[r2SCAN] KLaCrRuO₆ in #216: V/N = 11.6 Å^3/atom
[PBE] SnS2O7 in P21: V/N = 18.3 Å^3/atom
[r2SCAN] Tl4Cu2Fe4O9 in C2: V/N = 16.5 Å^3/atom
[r2SCAN] NaBa₂InO₂(O₂)₂ in #5: V/N = 15.2 Å^3/atom
[r2SCAN] ScFe₆Be₆ in #71: V/N = 11.0 Å^3/atom
[r²SCAN+D4] GeTe in Pnma: V/N = 28.1 Å^3/atom; vs observed: GeTe (Fm-3m): volume = 27.27 Å³/atom (diffraction)
[r2SCAN] CsInBr₂ in #74: V/N = 38.2 Å^3/atom
[r2SCAN] Ca2PbMoO6 in Cmcm: V/N = 17.8 Å^3/atom
[r2SCAN] Sr₂GeS₄ in #11: V/N = 25.4 Å^3/atom
[PBE0] NaH₂PO₄ in #43: V/N = 10.3 Å^3/atom; vs observed: NaH2PO4 (P21/c): volume = 10.36 Å³/atom (30 K, diffraction)
[PBE] Fe₃F₁₀ in #2: V/N = 14.6 Å^3/atom
[r²SCAN+rVV10] NaRu₂As₂ in #139: V/N = 17.6 Å^3/atom
[PBE] CrRh₂Te₄ in #12: V/N = 23.1 Å^3/atom
[r²SCAN+rVV10] BaAgCu₂O₄ in #65: V/N = 15.2 Å^3/atom
[PBE] Na₃SbO₃ in #147: V/N = 18.3 Å^3/atom
[r2SCAN] SnNb3S6 in P-31m: V/N = 20.1 Å^3/atom
[r2SCAN] LiO3 in I41md: V/N = 19.9 Å^3/atom; vs observed: LiO3 (Imm2): volume = 9.78 Å³/atom (diffraction)
[PBE] VMnNi₂Sb₂ in #115: V/N = 17.2 Å^3/atom
[r²SCAN+rVV10] Na4CrSe2Br3 in R-3m: V/N = 22.9 Å^3/atom
[r²SCAN+U] FeO in C2/c: V/N = 10.5 Å^3/atom; vs observed: FeO (R-3m): volume = 10.05 Å³/atom (10 K, diffraction)
[r2SCAN] KZnSb in #194: V/N = 31.2 Å^3/atom; vs observed: volume = 31.24 Å³/atom (diffraction)
[r2SCAN] Fe₄ZrN₅ in #156: V/N = 11.4 Å^3/atom
[r²SCAN+rVV10] α-SbO₂: V/N = 12.8 Å^3/atom; vs observed: volume = 12.81 Å³/atom (diffraction)
[HSE06] RbSrBi in #129: V/N = 49.1 Å^3/atom
[r2SCAN] K₂CoMnO₄ in #20: V/N = 15.6 Å^3/atom
[r2SCAN] Mn2GaC MAX phase in P63/mmc: V/N = 11.3 Å^3/atom
[r2SCAN] Rb2MgPb in P4/nmm: V/N = 48.7 Å^3/atom
[r2SCAN] Pt₂TlBi in #187: V/N = 22.3 Å^3/atom
[PBE] GdPS in #62: V/N = 20.2 Å^3/atom
[r2SCAN] Co₃(BO₃)₂ in #161: V/N = 10.5 Å^3/atom; vs observed: Co3(BO3)2 (Pnnm): volume = 9.49 Å³/atom (diffraction)
[r2SCAN] BaZrO₃ in #74: V/N = 14.9 Å^3/atom; vs observed: BaZrO3 (Pm-3m): volume = 14.73 Å³/atom (diffraction)
[r2SCAN] NaVTeO₆ in #74: V/N = 13.8 Å^3/atom